First-principles data

Calculations on MgSiO3 (space group C2/m) with DFT (LDA) yield a harmonic average of the effective mass of holes over crystal directions of 2.401 m_0, a shear modulus (VRH average) of 91.78 GPa, an E$_{VRH}$ of 229.3 GPa, a Poisson's ratio ν$_{H}$ in the Hill approximation of 0.249 and a polycrystalline longitudinal sound velocity of 8.950 km s⁻¹. When MgSiO3 (Pbca) is measured, the Poisson's ratio is 0.215 (295 K, Voigt-Reuss-Hill average of measured elastic constants). When MgSiO3 (orthorhombic perovskite, Pnma) is measured, the shear modulus is 184 GPa. When MgSiO3 (perovskite, Pnma) is measured, the longitudinal speed of sound is 11.04 km/s (298 K, Brillouin scattering). When MgSiO3 (phase not stated) is measured, the Young's modulus is 90 GPa (ceramic).
With GLLB-SC, we obtain for Li$_{8}$PbO$_{6}$ (space group R$\bar{3}$) (under +2.25% shear between [1$\bar{1}$00] and [0001]) (remark: doubtful) a harmonic average of the effective mass of holes over crystal directions of 1.984 m_0.
With MS2, we obtain for a 2D form of Bi$_{2}$ScSbTe$_{6}$ a harmonic average of the effective mass of holes over crystal directions of 0.833 m_0.
Calculations on Li$_{2}$AsPS$_{6}$ (space group Cm) (+1% isotropic strain within the (100) plane) with PBE+SOC yield a harmonic average of the effective mass of holes over crystal directions of 1.123 m_0.
Calculations on SnGe$_{2}$O$_{6}$ (space group C222) with DFT-PBE (remark: doubtful) yield a harmonic average of the effective mass of holes over crystal directions of 3.730 m_0.
Calculations on ordered Hf$_{0.5}$Zr$_{0.5}$O$_{2}$ (space group P$\bar{4}$m2) (+1.6% isotropic strain within the (001) plane) with DFT (LDA) (remark: doubtful) yield a harmonic average of the effective mass of holes over crystal directions of 1.423 m_0.
Calculations on GeSi13 (space group R3m) with GFN1-xTB (tight binding) yield a harmonic average of the effective mass of holes over crystal directions of 0.292 m_0.
With DFT-PBEsol, we obtain for CuPt-ordered Ga$_{0.5}$Al$_{0.5}$As (space group R3m) a harmonic average of the effective mass of holes over crystal directions of 0.137 m_0, a shear modulus (VRH average) of 41.13 GPa, an E$_{VRH}$ of 103.4 GPa, a Poisson's ratio ν$_{H}$ in the Hill approximation of 0.257 and a Vickers hardness predicted by an empirical model of 6.211 GPa.
Calculations on Ge2BiSbTe5 (space group P3m1) with DFT (LDA) yield a harmonic average of the effective mass of holes over crystal directions of 0.062 m_0.
With DFT-PBEsol, we obtain for ordered PbHf$_{0.5}$Ti$_{0.5}$O$_{3}$ (space group P4/mmm) a harmonic average of the effective mass of holes over crystal directions of 0.430 m_0.
Calculations on ordered Ge$_{2.5}$Si$_{0.5}$N$_{4}$ (space group F$\bar{4}$3m) (uniaxially strained by +3% along [111]) with PBE+D3(BJ) (remark: doubtful) yield a harmonic average of the effective mass of holes over crystal directions of 1.000 m_0.
With DFT-PBEsol, we obtain for cubic CsPbBr$_{3}$ a harmonic average of the effective mass of holes over crystal directions of 0.135 m_0, a shear modulus (VRH average) of 8.71 GPa, an E$_{VRH}$ of 23.00 GPa, a C$_{11}$ of 51.25 GPa and a C$_{12}$ of 6.47 GPa. As measured, CsPbBr3 (Pnma) has a hole mass of 0.24 m_e (single crystal, angle-resolved photoelectron spectroscopy) and a Young's modulus of 15.8 GPa.